First-principles data

1. WMo (Imma), +2.4% uniaxial strain along [010]: PET-MAD-S 1.6 (machine-learned potential) atomic volume 16.0 Å3/atom
2. HgCdSTe (P3m1), (0001)-plane biaxial strain: +1%: PET-OMat-S (machine-learned potential) (remark: without LO-TO splitting) highest phonon wavenumber at q = 0 (without LO–TO splitting) 239 cm^-1
3. AlGaInN₃ (P3m1), (0001)-plane biaxial strain: -1.5%: HSE06@PBE calculated bandgap energy 1.79 eV
4. cubic TiBaO₃ (Pm3̄m): vdW-DF-cx atomic volume 12.7 Å3/atom; vs experimental value: volume 12.89 Å³/atom (diffraction)
5. SiO2 (P6222), +4.5% shear strain between [11-20] and [1-100]: PBE calculated minimum direct energy gap 5.706 eV; vs experimental value: unstrained SiO2 (P42/mnm): optical gap 8.75 eV (single crystal, 290 K, optical absorption threshold)
6. Hf₃Si₃N₈ (C2), at 5 GPa: MACE-MPA-0+D3(BJ) (machine-learned potential) atomic volume 11.2 Å3/atom
7. Al₆S₇ (P2₁/m), at 6 GPa: PBEsol a-axis length 8.117 angstrom, lattice parameter b 3.472 angstrom, cell parameter along the c axis 15.36 angstrom, ρ 3.024 g cm⁻³, mean nearest-neighbor separation 2.358 angstrom, mean first-shell distance at the Al site 2.501 angstrom
8. bcc Fe (Im3̄m): PBE total DOS at the Fermi energy 1.001 states/eV per atom, mean magnitude of the group velocity on the Fermi surface 3.969 10⁵ m/s, spin polarization ratio near the Fermi energy 49.97 %, maximum site-projected spin moment 2.226 μB; vs experimental value: ordered moment 2.2 μB (for Fe, neutron scattering)
9. TiTa₃Se₈, two-dimensional (2D) nanosheet: MACE-MPA-0 (machine-learned potential) formation energy from the elements -0.88 eV atom⁻¹
10. GaTe, two-dimensional (2D) nanosheet: r²SCAN ionization potential 5.51 eV
11. alpha-quartz GeO₂ (P3₂21), (0001)-plane biaxial strain: +1.2%: PBE lattice strain perpendicular to the (0001) planes -0.599 %
12. CoRu₇ (Pmmm): PBEsol D(E) averaged from about 0.2 eV below to about 0.2 eV above E_F 1.187 states/eV per atom, spin polarization ratio near the Fermi energy -6.98 %, maximum site-projected spin moment 1.213 μB
13. NbAlPb₂O₆ (P4/mmm), +3.6% (110) biaxial strain, out-of-plane dimension fixed: PBEsol mean nearest-neighbor separation 2.139 angstrom, shortest Al–neighbor distance in the first coordination shell 2.007 angstrom, longest Al–X distance (X = first-shell neighbor) 2.018 angstrom
14. Pb₃MnSe₂Te₂ (Pm): PBEsol (remark: not the ground state) formation energy from the elements -0.30 eV atom⁻¹
15. CuInO3 (R3m), -1.6% uniaxial strain along [0001]: SevenNet-l3i5 (machine-learned potential) strain energy E_s 1.540 meV atom⁻¹, uniaxial stress (+ tensile, − compressive) -2.626 GPa
16. MoPtSe₃Te, two-dimensional (2D) nanosheet: LDA (remark: doubtful) ionization potential 5.58 eV
17. SnSi₂O₆ (C2): GW (G0W0@PBE) calculated bandgap energy 6.09 eV
18. TiS₂ (P3̄m1), lattice fixed to that of SnS₂: optB88-vdW bulk modulus B_0 13 GPa; vs experimental value: unstrained TiS2 (P-3m1): bulk modulus 45.9 GPa
19. MoWS₄ (R3m), under uniaxial strain of +3% in the [112̄0] direction: GFN1-xTB (tight binding) (remark: doubtful: it relaxed to a cell whose proportions differ from the given one's by over 8%) electron effective mass 0.83 m_e
20. MoWS₂Se₂ (P3m1): GLLB-SC electron effective mass 0.53 m_e
21. wurtzite AlN (P63mc): MACE-MPA-0 (machine-learned potential) G_VRH 107.4 GPa, Hill Young's modulus E_H 267.6 GPa, c11 360.6 GPa, c12 132.9 GPa, c13 90.26 GPa, c33 262.0 GPa; vs experimental value: shear modulus 130 GPa, Young's modulus 350 GPa (hexagonal, ceramic, approximate), C11 390 GPa (hexagonal, single crystal, extracted by fitting measured SAW data, surface acoustic wave velocities), C12 149 GPa, C13 98.9 GPa (single crystal, ultrasonic pulse-echo), C33 389 GPa (wurtzite, 298 K)
22. Ge₂CO₆ (C222): MACE-MPA-0 (machine-learned potential) atomic volume 13.4 Å3/atom
23. GeBi₂S₂Te₂, two-dimensional (2D) nanosheet, uniaxial ΔL/L_0 = +0.8% along the in-plane direction orthogonal to a shortest lattice vector: r²SCAN (remark: doubtful) electron affinity (EA) 4.77 eV
24. fluorite-type CuAl₂, (001)-plane biaxial strain: +1.5%: PBEsol (remark: without LO-TO splitting) highest phonon wavenumber at q = 0 (without LO–TO splitting) 300 cm^-1